Calculated properties

[r²SCAN+U fit to orders] α-BiFeO3, transition: Néel: Curie-Weiss temperature from energy mapping = -913 K, spin-wave bandwidth from exchange constants fitted to magnetic orderings = 82 meV, magnon velocity from energy mapping = 28.6 km/s [experiment: highest magnon energy 72.5 meV (at 5 K, by inelastic neutron scattering, on co-aligned single crystals)]
[a Pourbaix diagram (r²SCAN+U, with tabulated energies of ions and oxides)] CoSnF7 (Cmcm), pH: 7: thermodynamic driving force for aqueous decomposition at pH 7 and a potential of 1.23 V = 0.60 eV per atom, fraction of non-O, non-H atoms dissolved or released as gas at pH 7 and 1.23 V = 78 %, PBR based on oxygen-containing solid products (pH 7, 1.23 V) = 0.6
[HSE06] Cr(OH)2 (I4_122): computed band gap = 3.3 eV
[r2SCAN] Rb2NaGaAs2 (Ibam): optical dielectric constant = 6.45, minimum optical phonon frequency at q = 0 = 59 cm-1, top of the phonon spectrum at Γ with the LO–TO correction applied = 225 cm-1
[r2SCAN] Fe2Co2B3P (P21/m): enthalpy of formation = -0.2 eV per atom
[vdW-DF-cx] Si2O3ClF (P3): enthalpy of formation = -2.6 eV per atom
[r2SCAN] Li2TiO3 (Immm): computed E_g (direct) = 2.83 eV
[HSE06] LuMnO3 (Pnma): decrease in HSE06 E_g on switching to the FM configuration = 0.78 eV, HSE06 energy gap of the FM spin configuration = 1.89 eV
[r2SCAN] K3Os2O7 (I4/mmm): V/N = 13 A^3/atom
[a learned potential, which relaxed it where DFT didn't] RbYV2O6 (P4/mmm): relaxed volume (MLIP only) = 14.16 A^3/atom, MLFF formation energy at the MLFF-optimized geometry = -2.914 eV per atom, energy above hull after MLIP-only relaxation = -2 meV per atom
[r2SCAN] Cu2MnO4 (P2_1/c): magnetic moment = 0.1 Bohr magnetons per atom
[r²SCAN+U] Cu4CrF15 (C2/c): enthalpy of formation = -2.0 eV per atom
[r2SCAN] La2NiSb2 (P6_3/mmc): enthalpy of formation = -1.2 eV per atom
[r²SCAN+rVV10] ScHfSe4 (P2/m): density = 6.05 g/cm³, atomisation energy per atom = 5.11 eV per atom, electronic DOS g(E_F) = 0.396 per eV per atom
[an optimally tuned hybrid (PBE-based)] (H3O)2Sr(SO4)2 (P-3): tuned short-range Fock exchange fraction α = 40.0 %, position variance ⟨r²⟩ − ⟨r⟩² of the tuning Wannier function = 3.13 Å²
[r²SCANh] Na2WO4 (Fd-3m): V/N = 13 A^3/atom [experiment: volume 13.59 Å³/atom (298 K, diffraction)]